Computed values

cubic Pt32F [P-43m, No. 215], no spin | r2SCAN | density 20.55 g/cm³ | cohesive energy 5.47 eV/atom | states at Fermi level 1.668 per eV per atom
Sr24Ca7RhO32 [Pm] | r2SCAN | volume 16.4 Å³ per atom
tetragonal Mg8Zr [I4/mmm, No. 139] | r2SCAN+rVV10 | net magnetic moment 0.00 μB per atom
Cd3PCl3 [P-3m1], (0001) surface, atoms: as cut, against: water | band alignment (HSE06, as a correction to r2SCAN+rVV10) (remark: from the mean of two faces 1.1 eV apart) | margin for making hydrogen at pH 7 by HSE06 -0.46 eV | margin for making oxygen at pH 7 by HSE06 2.15 eV | limiting margin for splitting neutral water by HSE06 -0.46 eV
monoclinic Ti8C3N4(001) surface [C2/m, No. 12] | r2SCAN | surface energy 1.75 J/m²
LiCl [P63mc] | r2SCAN+rVV10 | formation energy -2.11 eV per atom [measured: LiCl (Fm-3m): formation enthalpy = -408.27 kJ/mol (powder, 298.15 K, solution calorimetry)]
Ca2Pt7InAs3 [I-4m2], (116) surface | RPBE (remark: on (116), next to Ca, at a higher saddle than the lowest, with the bond at 1.37 Å) | transition-state energy for splitting O2 in RPBE -0.22 eV
triclinic Ag4Cu4Al8OTe15 [P1, No. 1] | HSEsol | formation energy -0.55 eV per atom
monoclinic Cu3In3O8 [C2/m, No. 12] | r2SCAN | net magnetic moment 0.00 μB per atom
matlockite-type strontium chlorofluoride [P4/nmm, No. 129] | r2SCAN+rVV10 | volume 19.4 Å³ per atom [measured: volume = 19.74 Å³/atom (diffraction)]
orthorhombic Hg3Se2S [Imm2, No. 44] | PBEsol | bulk modulus 54 GPa
monoclinic Ho3Pd7Si4 [C2/m, No. 12] | r2SCAN | volume 16.8 Å³ per atom
rhombohedral Hf4N3 [R3m, No. 160] | PBEsol (remark: the magnetic order is undecided) | net magnetic moment 0.09 μB per atom
monoclinic Hf3NiSi3 [C2/m, No. 12] | r2SCAN | volume 15.9 Å³ per atom
LaMn3Rh4O12 [R-3] | HSE06 | calculated least direct gap 2.52 eV | density 7.19 g/cm³
V20Si4C7P [Cmm2], (010) surface | r2SCAN | work function 4.71 eV
orthorhombic Mn2FeAl [Imm2, No. 44] | r2SCAN | mean energy of a set of vacancies 1.89 eV
trigonal BaCu2GeSe4 [P3_121, No. 152] | an optimally tuned hybrid with spin-orbit coupling | calculated band gap 2.00 eV [measured: optical gap = 1.91 eV (at an unstated temperature)]
WPd4 [R-3m] | r2SCAN+rVV10 | shear modulus 35 GPa | Young's modulus 99 GPa
AcMg6Zn4 [P-6m2] | r2SCAN | formation energy -0.18 eV per atom
rhombohedral LiBiS2 [R-3m, No. 166] | HSE06 | calculated least direct gap 1.99 eV | calculated band gap with spin-orbit coupling 1.23 eV
orthorhombic HfCoGe(101) surface [Pnma, No. 62] | r2SCAN | adsorption energy of O by r2SCAN -2.647 eV
orthorhombic Ti4CuO2 [Cmcm, No. 63] | r2SCAN | density 5.69 g/cm³ | energy above competing phases 50 meV/atom | cohesive energy 5.71 eV/atom | states at Fermi level 0.55 per eV per atom
D019 WIr3 [P6_3/mmc, No. 194] | r2SCAN | energy of the cheapest swap of two unlike atoms 1.57 eV